DFT results

According to LDA, Ga$_{2}$BAs$_{3}$ [P3m1] has a volume per atom of 19.1 Å^3/atom.

According to r²SCAN, YSc$_{3}$S$_{8}$ [P1] has a formation energy of -1.85 eV atom⁻¹.

According to GGA-PBEsol, YNiB$_{2}$ [Amm2] (under 2 GPa pressure) (remark: without LO-TO splitting) has a highest Γ-point phonon frequency of 1020 1/cm.

According to HSE06+D3, SrO$_{4}$Br$_{2}$ [Ccce] (keeping the SrO$_{4}$Cl$_{2}$ lattice) (remark: without LO-TO splitting) has a highest Γ-point phonon frequency of 800 1/cm.

According to r2SCAN+D3(BJ), Hf$_{2}$TiSnS$_{4}$Se$_{4}$ [C2/m] has a mean Ti–neighbor distance (6 nearest neighbors) of 2.475 Å and a mean Sn–neighbor distance (6 nearest neighbors) of 2.573 Å.

According to r²SCAN, MgScTiCSn [Pmmm] (+2.25% uniaxial strain along [010]) has a longest Ti bond length in the first coordination shell of 2.131 Å and a mean transverse normal strain of -0.348 %.

According to r²SCAN, ZrIrSi [Pnma] has a ρ of 10.73 g/cm3, an average nearest-neighbor distance ⟨d$_{NN}$⟩ of 2.568 Å, a lattice parameter a of 6.570 Å, a b-axis length of 3.965 Å, a unit-cell edge length c of 7.399 Å and a ⟨d$_{NN}$⟩ (Ir site, 4-fold coordination) of 2.463 Å. As measured, ZrIrSi (Pnma) has a = 6.557, b = 3.942, c = 7.413 Å (orthorhombic Co2Si-type, Pnma setting, powder X-ray diffraction, on the paper's own axes).

At the AM05 level, Sr4ZnAu [P4/mmm] shows a DOS near E$_{F}$ (about ±0.4 eV) of 1.133 states/eV per atom.

According to PET-OMAD-S (machine-learned potential), Rb$_{2}$K$_{2}$BeAsP [R3m] has a transverse sound velocity v$_{t}$ of the polycrystalline aggregate of 1.517 km/s and a Θ$_{D}$ (elastic) of 156.0 K.

At the WC level, Zn2Ge2P2SbAs [P1] shows a formation energy of -0.11 eV atom⁻¹.

At the GAM level, Ba$_{2}$Zn$_{2}$AsSbF$_{2}$ [P4mm] (-1.5% uniaxial deformation along [100]) (remark: without LO-TO splitting) shows a highest Γ-point phonon frequency of 242 1/cm.

At the GGA-PBEsol level, Sr$_{2}$IrRhIn$_{4}$ [Amm2] shows an incompressibility of 62 GPa.